CsVOBr4 (C2) by r²SCAN+D3(BJ)-ATM (remark: doubtful) -> orientationally averaged electronic relative permittivity εr,∞ 3.696, isotropically averaged refractive index n(λ → ∞) 1.923
FrNa2AsSe4 (I-42m), fixed FrNa2AsS4 cell by r²SCAN+D3(BJ) -> orientationally averaged electronic relative permittivity εr,∞ 4.553, isotropically averaged refractive index n(λ → ∞) 2.134
Zn2Sn2Se3Te (Cm) by DFT (PBEsol) (remark: doubtful) -> orientationally averaged electronic relative permittivity εr,∞ 18.16, isotropically averaged refractive index n(λ → ∞) 4.262
strontium scandate (Pnma) by r²SCAN+D3(BJ)-ATM -> orientationally averaged electronic relative permittivity εr,∞ 4.186, isotropically averaged refractive index n(λ → ∞) 2.046
Li3NbO4 (I4/mmm), +1.5% biaxial strain in the (110) plane, other dimensions held by DFT (PBEsol) (remark: doubtful) -> orientationally averaged electronic relative permittivity εr,∞ 4.896, isotropically averaged refractive index n(λ → ∞) 2.213
K2TiCl2I4 (C2/m) by r²SCAN+D3(BJ)-ATM (remark: doubtful) -> orientationally averaged electronic relative permittivity εr,∞ 4.663, isotropically averaged refractive index n(λ → ∞) 2.159
Be2Si2P3As (C2) by N12 (remark: doubtful) -> orientationally averaged electronic relative permittivity εr,∞ 9.293, isotropically averaged refractive index n(λ → ∞) 3.049
SrAs2Se4 (P1) by DFT (PBEsol) (remark: doubtful) -> orientationally averaged electronic relative permittivity εr,∞ 9.748, isotropically averaged refractive index n(λ → ∞) 3.122
Li2CaMgBr5Cl (P1) by r²SCAN+D3(BJ) -> orientationally averaged electronic relative permittivity εr,∞ 3.120, isotropically averaged refractive index n(λ → ∞) 1.766
cadmium silicon phosphide (I-42d) by r2SCAN meta-GGA -> orientationally averaged electronic relative permittivity εr,∞ 9.607, isotropically averaged refractive index n(λ → ∞) 3.100 [measured: refractive index = 3.16 (at 1067 nm, in the basal plane, quoted index for the OPO signal beam)]
KNaZn3O4 (Cm) by DFT (PBEsol) (remark: doubtful) -> orientationally averaged electronic relative permittivity εr,∞ 4.176, isotropically averaged refractive index n(λ → ∞) 2.044
YScInN3 (P2/m) by DFT (PBEsol) (remark: doubtful) -> orientationally averaged electronic relative permittivity εr,∞ 9.518, isotropically averaged refractive index n(λ → ∞) 3.085
CsRb2KI4 (Cmmm) by r²SCAN+D4 -> orientationally averaged electronic relative permittivity εr,∞ 2.692, isotropically averaged refractive index n(λ → ∞) 1.641
BiTaS4 (I4_1/a) by r²SCAN+D3(BJ)-ATM (remark: doubtful) -> orientationally averaged electronic relative permittivity εr,∞ 12.18, isotropically averaged refractive index n(λ → ∞) 3.490
BaPb3S4 (Cmmm), [010] axis strained uniaxially by +1.6% by DFT (PBEsol) (remark: doubtful) -> orientationally averaged electronic relative permittivity εr,∞ 11.90, isotropically averaged refractive index n(λ → ∞) 3.450
LiTaO2 (P6_3/mmc) by DFT (PBEsol) -> orientationally averaged electronic relative permittivity εr,∞ 7.719, orientation-averaged phonon thermal conductivity at 300 K 27.08 W/mK, κ_lat ⊥ c at 300 K 37.10 W/mK, lattice thermal conductivity κL along c at 300 K 7.049 W/mK, orientation-averaged phonon thermal conductivity at 300 K for isotopically pure material 27.22 W/mK, isotropically averaged refractive index n(λ → ∞) 2.778